First-principles data

According to PBE+U, 6H-perovskite Ba$_3$Ir$_2$NiO$_9$ has a largest spin moment on one atom of 1.810 μB.
At the DFT-LDA level, tetragonal ScGaN$_2$ (P4/mmm) (at the lattice parameters of ScInN$_2$) shows a shear modulus (Hill average) of 90.89 GPa, a Young's modulus (Hill average) of 217.0 GPa, an elastic constant C11 of 295.4 GPa, an elastic constant C12 of -21.59 GPa, an elastic constant C13 of 88.22 GPa and an elastic constant C33 of 163.2 GPa.
At the PET-OMat-S (machine-learned potential) level, trigonal Ni$_2$Co$_3$AgAl$_6$ (P$\bar{3}$m1) shows a formation energy of -0.45 eV per atom.
At the GLLB-SC level, tetragonal InSc$_2$AlN$_4$ (P$\bar{4}$m2) ([100] axis strained uniaxially by -1.5%) shows a calculated band gap of 3.10 eV.
At the HSE06@PBE level, rhombohedral ZnSnO$_3$ (R32) (-2.4% (0001) biaxial strain) shows a calculated band gap of 2.87 eV. Measurements on unstrained ZnSnO3 (R-3) find an optical gap of 3.7 eV (at an unstated temperature, by optical absorption).
According to PBE+U, monoclinic V$_3$O$_5$F (Pc) has a net magnetic moment of 0.44 μB per atom.
According to GGA-PBEsol, tetragonal BaPbHf$_2$O$_6$ (P4/mmm) (shear strain of +6.75% between the [110] and [001] directions) (remark: doubtful) has a mean electron effective mass of 0.88 electron masses.
According to GGA-PBEsol, orthorhombic Ti$_4$GaAl$_3$ (Cmmm) has a volume of 15.6 Å³ per atom.
According to HSE06@PBE, rhombohedral K$_4$GaTaCl$_{12}$ (R$\bar{3}$m) has a calculated smallest direct gap of 2.983 eV.
According to DFT-LDA, monoclinic HfMoO$_5$ (Pm) (remark: doubtful) has a mean electron effective mass of 0.77 electron masses.
According to SevenNet-l3i5 (machine-learned potential), monoclinic Ca$_2$BiTaO$_6$ (P2$_1$/c) has a formation energy of -2.46 eV per atom.
At the GGA-PBE level, zinc-blende SnC (F-43m) shows a shear modulus (Hill average) of 84.99 GPa, a Young's modulus (Hill average) of 206.9 GPa, an elastic constant C11 of 196.1 GPa, an elastic constant C12 of 84.88 GPa and an elastic constant C44 of 113.0 GPa.
According to PET-OMAD-S (machine-learned potential), RbLaS2 (R-3m, no. 166) (+2.4% (10-10) biaxial strain, out-of-plane dimension fixed) has an energy relative to the unstrained cell of 8.415 meV/atom and a mean in-plane stress, positive in tension of 1.900 GPa.
At the PET-OMAD-S+D3(BJ) (machine-learned potential) level, monoclinic GaAlB$_2$N$_4$ (Cm) (+2.4% (001) biaxial strain) shows an energy relative to the unstrained cell of 14.46 meV/atom and a mean in-plane stress, positive in tension of 11.40 GPa.
At the PET-OMat-S (machine-learned potential) level, AgGaSi (F-43m) shows a lowest optical phonon at the zone centre (negative if imaginary) of 102.8 cm⁻¹.
According to HSE06@PBE, a sheet of CdI$_2$ (ε$_{biax}$ = +2% in plane) has a calculated band gap of 3.46 eV.
According to r²SCAN, a sheet of MoSTe (remark: doubtful) has an ionization potential of 5.59 eV.
At the r²SCAN level, zinc-blende GaP (F-43m) shows a Poisson's ratio (Hill average) of 0.243, a Vickers hardness (empirical estimate) of 8.458 GPa, a longitudinal speed of sound in a polycrystal of 6.371 km/s, a transverse speed of sound in a polycrystal of 3.711 km/s and an elastic Debye temperature of 447.4 K. As measured, it has a Poisson's ratio of 0.31 (single crystal), a Vickers hardness of 960 kgf/mm² (zincblende, single crystal, microhardness, square-based pyramid), a longitudinal speed of sound of 6.33 km/s, a transverse speed of sound of 3.75 km/s and a Debye temperature of 446 K (sphalerite).
According to MACE-MPA-0 (machine-learned potential), rhombohedral SbGaS$_3$ (R3c) (at 0.5 gigapascals) has a volume of 22.8 Å³ per atom.
According to GGA-PBEsol, tetragonal LaCuOS (P4/nmm) has a static dielectric constant of 21.0.
At the PBE+D3 level, hexagonal Ag$_4$In (P$\bar{6}$m2) (remark: doubtful: it includes the strain energy of another functional's geometry) shows a formation energy of 0.01 eV per atom.
At the GGA-PBEsol level, tetragonal BaCaMg$_2$O$_4$ (P4/mmm) shows a hole mass (harmonic mean over directions) of 0.941 m_e.
At the GGA-PBE level, rhombohedral MnHfO$_3$ (R3c) (+1.5% (0001) biaxial strain) shows a net magnetic moment of 0.00 μB per atom.
At the r²SCAN level, cubic LiNiGa$_2$ (Fm$\bar{3}$m) shows a volume of 12.5 Å³ per atom.